1. B2 YRh (Pm-3m, #221), at 8 GPa: DFT-LDA V/N 17.9 A^3/atom [expt.: YRh (Pm-3m) at ambient pressure: volume 19.77 Å³/atom (diffraction)]
2. CuHgO2 (P3m1, #156): DFT-LDA V/N 13.2 A^3/atom
3. NbHf3O8 (C222, #21), +1.6% uniaxial strain along [100]: DFT (PBEsol) V/N 13.6 A^3/atom
4. PdNiSi2 (Pmn2_1, #31): DFT (PBE) V/N 13.8 A^3/atom
5. Rb4PF (P-6m2, #187): PBE+D3(BJ) V/N 32.7 A^3/atom
6. MgLiSn (F-43m): PET-OMAD-S (machine-learned potential) V/N 21.5 A^3/atom
7. BaPbHf2O6 (Pmm2, #25), +1.6% uniaxial strain along [001]: MACE-MPA-0+D3(BJ) (machine-learned potential) V/N 14.6 A^3/atom
8. Mo3ReS8 (P-6m2, #187): PBE+D3(BJ) V/N 17.1 A^3/atom
9. lead metasilicate (PbSiO3) (Pm-3m, #221): r2SCAN meta-GGA V/N 10.2 A^3/atom [expt.: PbSiO3 (P2/c): volume 14.79 Å³/atom (diffraction)]
10. NaV2O5 (Pmmn), at 3 GPa: DFT (PBEsol) V/N 11.3 A^3/atom [expt.: NaV2O5 (Pmmn) at ambient pressure: volume 12.12 Å³/atom (diffraction)]
11. CdMgGa4O8 (F-43m, #216): SevenNet-0 (machine-learned potential) V/N 11.4 A^3/atom
12. NbWCN (Pmma, #51), -4.5% biaxial strain in the (001) plane: PET-OMAD-S (machine-learned potential) V/N 9.8 A^3/atom
13. titanium carbide (TiC) (P6_3mc, #186): DFT (PBEsol) V/N 11.5 A^3/atom [expt.: TiC (Fm-3m): volume 10.13 Å³/atom (diffraction)]
14. AlYIn2O6 (P3m1, #156), at 9 GPa: DFT (PBEsol) V/N 11.2 A^3/atom
15. Y4PO4Cl (C2/m, #12): SevenNet-0 (machine-learned potential) V/N 18.0 A^3/atom
16. ordered AlAs0.75Sb0.25 (R3m, #160), +2% biaxial strain in the (0001) plane: PBE+D3(BJ) V/N 25.0 A^3/atom
17. CoPd3 (P6_3/mmc, #194): DFT (PBEsol) V/N 13.7 A^3/atom
18. Ta4VC5 (I4/mmm), +1% uniaxial strain along [100]: DFT (PBE) V/N 10.9 A^3/atom
19. RuCu9Al2 (P-3m1, #164), at 2.5 GPa: MACE-MPA-0 (machine-learned potential) V/N 12.3 A^3/atom
20. KBiHf2O6 (P4/mmm, #123): SevenNet-0 (machine-learned potential) V/N 14.0 A^3/atom
21. Mg14CuMnO16 (P4/mmm, #123), -1.6% biaxial strain in the (001) plane: DFT (PBEsol) V/N 9.2 A^3/atom
22. Fe7Ni (Im-3m, #229), -1.5% uniaxial strain along [110]: DFT (PBE) V/N 11.5 A^3/atom
23. yttrium niobate (YNbO4) (P2_1, #4): MACE-MPA-0 (machine-learned potential) V/N 12.5 A^3/atom [expt.: YNbO4 (C2/c): volume 12.36 Å³/atom (diffraction)]
24. MgZn2O3 (P-3m1, #164), +4.5% biaxial strain in the (0001) plane: DFT (PBE) V/N 10.6 A^3/atom
25. zinc-blende InSb (F-43m): r2SCAN+D3(BJ) V/N 34.7 A^3/atom [expt.: volume 33.98 Å³/atom (diffraction)]
26. Co3NiSi8 (C2/m, #12): DFT (PBE) V/N 12.9 A^3/atom
27. PbGe (F-43m, #216): PW91 V/N 33.8 A^3/atom
28. ordered Si0.25Ge0.75 (P-4m2, #115): DFT (PBE) V/N 23.1 A^3/atom
29. barium zinc oxysulfide (BaZnOS) (Cmcm, #63): MACE-MPA-0 (machine-learned potential) V/N 20.2 A^3/atom [expt.: volume 19.47 Å³/atom (240 K, diffraction)]
30. Ti5Co11 (P4mm): DFT (PBEsol) V/N 11.5 A^3/atom
31. C54 titanium disilicide (Fddd, #70), -0.5% uniaxial strain along [001]: MACE-MPA-0 (machine-learned potential) V/N 14.0 A^3/atom [expt.: unstrained TiSi2 (Fddd): volume 14.14 Å³/atom (diffraction)]
32. LaCrGe3 (P6_3/mmc, #194): DFT (PBE) V/N 19.2 A^3/atom [expt.: volume 19.20 Å³/atom (295 K, diffraction)]